First-principles data

With DFT (PBEsol), we obtain for MgIn2O4 in P21/m, No. 11 a volume of 13 Å³ per atom. With r2SCAN meta-GGA, we obtain for Ba3Au2Zn2As4 in P-3m1, No. 164 a volume of 26 Å³ per atom. Calculations on linzhiite (FeSi2) (uniaxially strained by +2% along [001]) with vdW-DF3-opt1 yield a volume of 12 Å³ per atom. Experiment gives unstrained FeSi2 (P4/mmm) a volume of 12.47 Å³/atom (diffraction). Calculations on Mo5W3 in P4/mmm with HSE12 yield a volume of 16 Å³ per atom. Calculations on BeZnS2 in P-4m2 (+3% uniaxial strain along [001]) with PET-OMat-S (machine-learned potential) yield a volume of 17 Å³ per atom. With PET-OMAD-S (machine-learned potential), we obtain for α-Li2O (uniaxially strained by +1.5% along [001]) a volume of 8 Å³ per atom. As measured, unstrained Li2O (Fm-3m) has a volume of 8.22 Å³/atom (diffraction). Calculations on BaMgAu2Zn2 in C2/m with MACE-MPA-0 (machine-learned potential) yield a volume of 23 Å³ per atom. With MEAM (force field), we obtain for Mn2Fe2Ni in I4mm, No. 107 (uniaxially strained by +0.5% along [001]) a volume of 12 Å³ per atom. With PET-MAD-S 1.6 (machine-learned potential), we obtain for SrMg2PAs in Cm a volume of 24 Å³ per atom. Calculations on BaTiMnAs2O in Pmmm, No. 47 with r2SCAN meta-GGA yield a volume of 20 Å³ per atom. Calculations on ZrPb2 in Cmcm with DFT-LDA yield a volume of 24 Å³ per atom. Calculations on CsRb2Bi in Fm-3m with PBEsol+D3(BJ) yield a volume of 41 Å³ per atom. Calculations on NaLiBe2P2 in P-3m1 with PET-OMat-S (machine-learned potential) yield a volume of 16 Å³ per atom. Calculations on Ni7Ge in Fm-3m (+2.4% biaxial strain in the (001) plane) with PET-OMat-S (machine-learned potential) yield a volume of 11 Å³ per atom. Calculations on AlB4N5 in I-4m2, No. 119 (at 5 gigapascals) with r2SCAN meta-GGA yield a volume of 7 Å³ per atom. Calculations on YMgLa2 in Fm-3m, No. 225 with MS-PBEl yield a volume of 33 Å³ per atom.